First-principles data

crystal & space group & case & functional & remark & result & measured \\
\hline
Ta2O5 & I4/mmm & at 2.5 GPa & HSE06@PBE & - & calculated E$_g$ (direct) 3.522 eV & Ta2O5 (Amm2) at ambient pressure: band gap = 4.0 eV (powder, diffuse reflectance) \\
KLiHI & P4mm & -1.5% biaxial strain in the (100) plane & PBE & - & E$_{strain}$ 1.782 meV atom⁻¹; mean biaxial stress (tension positive) -0.619 GPa & - \\
Cu3Au-type ZrIr$_3$ & - & - & optB88-vdW & - & V/N 15.8 Å^3/atom & volume = 15.29 Å³/atom (diffraction) \\
NaBaTiBiO6 & F-43m & - & r2SCAN & - & formation energy -2.27 eV atom⁻¹ & - \\
Ga4PAs3 & R3m & -0.5% biaxial strain in the (0001) plane & PBE & - & V/N 22.8 Å^3/atom & - \\
GaIn$_2$BN$_4$ & P3m1, no. 156 & - & PET-OMat-S (machine-learned potential) & - & formation energy 0.04 eV atom⁻¹ & - \\
Li2CaSiO4 & I-42m & at 5 GPa & PBEsol & doubtful & hole effective mass (harmonic mean over directions) 1.898 m_0 & - \\
Nb-Cr-Sn compound Nb$_5$CrSn$_5$ & Immm, no. 71 & - & PBE & - & a 5.703 Å; length of lattice vector b 9.278 Å; c-axis length 16.89 Å & - \\
Mg$_2$SnGeO$_6$ & R3, no. 146 & +2.25% shear strain between [0001] and [11-20] & RPBE & - & calculated band gap E$_g$ 3.01 eV & - \\
SbNbTe$_4$ & P$\bar{6}$m2, no. 187 & +2.4% uniaxial strain along [1-100], other dimensions held & vdW-DF2 & - & density of states within about 0.2 eV of the Fermi energy 0.900 states/eV per atom & - \\
In3GaN4 & Pm & +4.5% shear strain between [001] and [010] & MACE-MPA-0+D3(BJ) (machine-learned potential) & - & E$_{strain}$ 5.007 meV atom⁻¹; shear stress component 2.433 GPa & - \\
wurtz-stannite Li$_2$CdSnS$_4$ & - & -1.5% biaxial strain in the (010) plane & PBE & - & hole effective mass (harmonic mean over directions) 0.801 m_0; E$_{strain}$ 2.432 meV atom⁻¹; mean biaxial stress (tension positive) -1.032 GPa & - \\
GeSi7C8 & P3m1 & - & PET-OMat-S (machine-learned potential) & - & frequency of the lowest Γ-point optical mode (negative values denote imaginary frequencies) 95.34 cm^-1 & - \\
VHf$_7$Si$_8$ (vanadium hafnium silicide) & Pmmm, no. 47 & - & r2SCAN & - & V/N 16.9 Å^3/atom & - \\
Re$_3$B (rhenium boride) & Cmcm, no. 63 & +1% uniaxial strain along [100] & PBE & - & longest B bond length in the first coordination shell 2.253 Å; average strain perpendicular to the loading direction -0.309 % & - \\
GaI3O9 & P63 & on the lattice of AlI3O9 & r2SCAN & - & ε$_s$ 8.5 & - \\
InGaS$_2$ (indium gallium sulfide) & P6$_3$mc, no. 186 & - & PBE0@PBE & - & calculated E$_g$ (direct) 2.483 eV & - \\
FePS3 & C2/m & +1.2% biaxial strain in the (001) plane & LDA & not the ground state; doubtful: it relaxed to a cell whose proportions differ from the given one's by over 8% & calculated band gap E$_g$ 0.00 eV & - \\
Mn-Fe-Ni compound MnFeNi$_2$ & C2/m, no. 12 & -1% uniaxial strain along [100] & PBEsol & not the ground state & density of states within about 0.2 eV of the Fermi energy 1.566 states/eV per atom; average Fermi velocity 2.126 10⁵ m/s; spin polarization ratio near the Fermi energy 9.66 %; maximum spin magnetic moment on a single atom 2.136 μ_B & - \\
NbPtSe$_4$ (niobium platinum selenide) & P2/m, no. 10 & - & r2SCAN+rVV10 & - & V/N 22.7 Å^3/atom & - \\
LaPrCl6 & P-6 & +2.4% biaxial strain in the (0001) plane, other dimensions held & PET-OMat-S (machine-learned potential) & - & E$_{strain}$ 5.830 meV atom⁻¹; mean biaxial stress (tension positive) 1.287 GPa & - \\
Al & Fm$\bar{3}$m, no. 225 & started as I4/mmm & revPBE+D3(BJ) & - & elastic stiffness c44 51.98 GPa; energy relative to the face-centred cubic (fcc) structure -4.87 meV atom⁻¹ & C44 = 28.5 GPa (fcc) \\
HfGeSiN4 & Pm & - & PBE & - & calculated E$_g$ (direct) 2.236 eV & - \\
Cu-Cd-Sn compound Cu$_2$CdSn & P$\bar{6}$m2, no. 187 & - & PW91 & - & density of states within about 0.2 eV of the Fermi energy 0.467 states/eV per atom; average Fermi velocity 9.526 10⁵ m/s & - \\